First-principles data

Calculations on Ni3AuSn2 (P6/mmm) with DFT-PBEsol yield a volume per atom of 16 A^3/atom.

Measurements on Ca3SiO (Pnma) find a volume of 20.98 Å³/atom (diffraction). With SOGGA, we obtain for Ca3SiO (Imma) a volume per atom of 20 A^3/atom.

With hybrid DFT (HSE06), we obtain for CsAgAu₂Se₂ (C2/m) (+0.8% biaxial strain in the (001) plane) a volume per atom of 35 A^3/atom.

With PET-OMat-S (machine-learned potential), we obtain for CaRuC (P4/nmm) (at 1.5 GPa) a volume per atom of 18 A^3/atom.

With DFT (r2SCAN), we obtain for Ir₃Ni₃Cd₂ (Pmmm) a volume per atom of 14 A^3/atom.

Calculations on Bi₁₂HfO₂₀ (I23) with PET-OMAD-S (machine-learned potential) yield a volume per atom of 16 A^3/atom.

Calculations on MgAl₂Se₄ (P4̄2m) (P-42m order) with PET-OMat-S (machine-learned potential) yield a volume per atom of 26 A^3/atom.

In the lab, unstrained TiPd3 (Pm-3m) shows a volume of 13.94 Å³/atom (diffraction). With DFT (r2SCAN), we obtain for L12 TiPd3 (Pm-3m) (-2% biaxial strain in the (111) plane) a volume per atom of 14 A^3/atom.

Calculations on Ca₃TaO₆ (C2/m) (+4.5% biaxial strain in the (100) plane) with DFT (r2SCAN) yield a volume per atom of 14 A^3/atom.

Calculations on Ti₂Ni₄ZnAl (P3̄m1) (-2.4% uniaxial strain along [1-100]) with PET-OMat-S (machine-learned potential) yield a volume per atom of 13 A^3/atom.

Calculations on MgLiCuSnSTe₃ (P1) with DFT (r2SCAN) yield a volume per atom of 28 A^3/atom.

With optPBE-vdW, we obtain for MoRu3NiSi7 (Pmm2) a volume per atom of 15 A^3/atom.

With SevenNet-l3i5 (machine-learned potential), we obtain for La₂Y₃LuO₉ (P3m1) (-0.8% biaxial strain in the (10-10) plane) a volume per atom of 15 A^3/atom.

Measurements on Ba3MgTa2O9 (P-3m1) find a volume of 13.65 Å³/atom (diffraction). Calculations on 1:2 ordered perovskite Ba₃MgTa₂O₉ with DFT-PBEsol yield a volume per atom of 13 A^3/atom.

With DFT-PBEsol, we obtain for In₅GaAlP₇ (R3m) (-1.2% biaxial strain in the (0001) plane) a volume per atom of 23 A^3/atom.

With hybrid DFT (HSE06), we obtain for BaRh₃Sn₂ (P6/mmm) (-2% biaxial strain in the (11-20) plane) a volume per atom of 20 A^3/atom.

With DFT (r2SCAN), we obtain for Nb3Fe2Cu (P4/mmm) (remark: doubtful) a volume per atom of 15 A^3/atom.

With DFT (r2SCAN), we obtain for Cu₂CoTiSe₄ (I4̄2m) a volume per atom of 22 A^3/atom.

With rev-vdW-DF2, we obtain for ZrS₃ (P2₁/m) (-2.25% uniaxial strain along [001]) a volume per atom of 20 A^3/atom.

Experimentally, ZnTe (P63mc) has a volume of 27.59 Å³/atom (diffraction). Calculations on wurtzite ZnTe (P63mc) with PET-MAD-S 1.6 (machine-learned potential) yield a volume per atom of 29 A^3/atom.

With DFT-PBEsol, we obtain for Y₄HfZr₃O₁₄ (R3̄m) a volume per atom of 13 A^3/atom.

Calculations on BaCaAg2As2 (P-3m1) (+0.75% uniaxial strain along [11-20]) with PET-OMat-S (machine-learned potential) yield a volume per atom of 26 A^3/atom.

With PET-OMat-S (machine-learned potential), we obtain for Ti₆VCrMn₈ (I4/mmm) a volume per atom of 13 A^3/atom.

Experimentally, SrO (Fm-3m) at ambient pressure has a volume of 17.01 Å³/atom (diffraction). Calculations on CsCl-type SrO (at 10 GPa) with r2SCANh yield a volume per atom of 14 A^3/atom.